First-principles data

Within LDA, double perovskite Ba2ScNbO6 ((001) in-plane biaxial strain of +1.6%) is found to have a calculated electronic band gap of 2.66 eV.
As2S2Te (I41md) was studied in r2SCAN (remark: doubtful: it includes the strain energy of another functional's geometry), where its formation energy equals 0.18 eV per atom.
WMoTeSe3 (P1) (+2% axial strain in the [001] direction) was studied in r2SCAN+rVV10, where its CBM effective mass equals 0.73 m₀.
Within RPBE, Re6PbGeC2 (P4/mmm) is found to have a density of electronic states g(E) within roughly 0.2 eV on either side of the Fermi level of 0.974 states/eV per atom.
zinc-blende MgTe was studied in SevenNet-0 (machine-learned potential), where its compression modulus equals 35 GPa.
Within PBEsol, SrZr3O6 (P4/mmm) is found to have a mass density of 5.543 g/cm^3, a ⟨dNN⟩ of 2.200 angstrom, a cell parameter a of 4.092 angstrom, a c lattice constant of 8.181 angstrom and a Zr-site bond distance averaged over the first neighbor shell of 2.442 angstrom.
Pb8C7Ge (P3m1) (at a pressure of 4 GPa) was studied in PBE, where its density of electronic states g(E) within roughly 0.4 eV on either side of the Fermi level equals 0.181 states/eV per atom.
ZrNbO4 (P4/mmm) (uniaxial ε_[001] = +2.4%, ε⊥ = 0) was studied in PBEsol, where its calculated electronic band gap equals 0.00 eV.
AsBiSe2Te (R3m) was studied in PBE+D3(BJ), where its calculated direct band gap equals 0.298 eV.
Hf3Mn (P4/mmm) was studied in PBEsol, where its density of electronic states g(E) within roughly 0.2 eV on either side of the Fermi level equals 1.296 states/eV per atom and its ⟨vF⟩ equals 2.857 10⁵ m/s.
Within PBE, HfZr2NbO8 (Pmm2) (+2% biaxial strain in the (001) plane) (remark: doubtful) is found to have a density of electronic states g(E) within roughly 0.4 eV on either side of the Fermi level of 0.251 states/eV per atom.
Within PBE, TiRh3 (Pm-3m) is found to have a formation energy of -0.63 eV per atom.
L12 LaSn3 (Pm-3m) was studied in r2SCAN (remark: doubtful), where its density of electronic states g(E) within roughly 0.2 eV on either side of the Fermi level equals 0.562 states/eV per atom.
B2NP (R3m) ((0001) in-plane biaxial strain of +0.75%) was studied in PET-OMAD-S (machine-learned potential), where its cell volume per atom equals 8.8 Å3/atom.
Ba2NI (R-3m) was studied in PBE (remark: without LO-TO splitting), where its highest phonon wavenumber at q = 0 (without LO–TO splitting) equals 318 cm-1.
Ta2MoLi (Fm-3m) (at the lattice parameters of Ta2MoZn) was studied in PBEsol, where its lowest zone-center optical phonon frequency (negative if imaginary) equals 103.2 cm-1.
Hg2O (Pn-3m) was studied in MACE-MPA-0 (machine-learned potential), where its lowest zone-center optical phonon frequency (negative if imaginary) equals -276.7 cm-1.
CoPdGe2 (P21) (-1% biaxial strain in the (001) plane) was studied in vdW-DF-cx, where its density of electronic states g(E) within roughly 0.2 eV on either side of the Fermi level equals 0.502 states/eV per atom.
ZnSnO3 (R32) (started as R32) was studied in PBEsol (remark: without LO-TO splitting), where its highest phonon wavenumber at q = 0 (without LO–TO splitting) equals 642 cm-1.
TaNbN2 (C2/m) ((001) in-plane biaxial strain of -1.5%) was studied in PBEsol, where its density of electronic states g(E) within roughly 0.2 eV on either side of the Fermi level equals 0.183 states/eV per atom, its total energy per atom referenced to zero strain equals 11.35 meV atom⁻¹ and its average in-plane stress (tensile positive) equals -11.44 GPa.
As2P5I3 (Cm) (at 6 GPa) was studied in PBE+D3(BJ), where its longest P–X distance (X = first-shell neighbor) equals 2.456 angstrom and its relative change in volume ΔV/V0 equals -18.73 %.
Th2CeO6 (Immm) (uniaxial ε_[001] = +1.6%, ε⊥ = 0) was studied in r2SCAN+D4, where its calculated direct band gap equals 2.120 eV.
Within PBE+D3(BJ), Sb4Se3S3 (Pmn21) is found to have a cell volume per atom of 25.0 Å3/atom.
PbGe (P63/mmc) (at a pressure of 4.5 GPa) was studied in r2SCAN, where its DOS at the Fermi level equals 0.518 states/eV per atom.
paraelectric LiNbO3 ((0001) in-plane biaxial strain of +3%) was studied in PBEsol, where its cell parameter a equals 5.335 angstrom, its c lattice constant equals 13.36 angstrom, its mass density equals 4.473 g/cm^3, its ⟨dNN⟩ equals 2.007 angstrom, its shortest Li–neighbor distance in the first coordination shell equals 2.078 angstrom and its longest Li–X distance (X = first-shell neighbor) equals 2.078 angstrom. In experiments on unstrained LiNbO3 (R-3c), a = 5.138, c = 13.499 Å (diffraction). In experiments on unstrained LiNbO3 (point group 3m, R3c), the density is 4.7 g/cm³ (single crystal).
Within rev-vdW-DF2, B6N5As (P-62m) is found to have a cell volume per atom of 10.3 Å3/atom.
Within PBEsol+D3(BJ), Ca3SeTe2 (P-6m2) is found to have a formation energy of -1.73 eV per atom.
Within LDA, HgZnTe2 (R3m) is found to have a lowest zone-center optical phonon frequency (negative if imaginary) of 27.89 cm-1.
ScGe2SbTe5 (P3m1) was studied in GLLB-SC, where its CBM effective mass equals 0.59 m₀.
half-Heusler TiNiSn ((001) in-plane biaxial strain of +2.25%) was studied in PBE, where its calculated electronic band gap equals 0.32 eV.
18R-ZnS (R3m (form 1) before relaxation) was studied in Stillinger-Weber (force field), where its cell volume per atom equals 19.7 Å3/atom. In experiments on ZnS (4-layer polytype, P63mc), the volume is 19.81 Å³/atom (diffraction).
In4SbAs3 (P-43m) was studied in GFN1-xTB (tight binding), where its cell volume per atom equals 29.7 Å3/atom.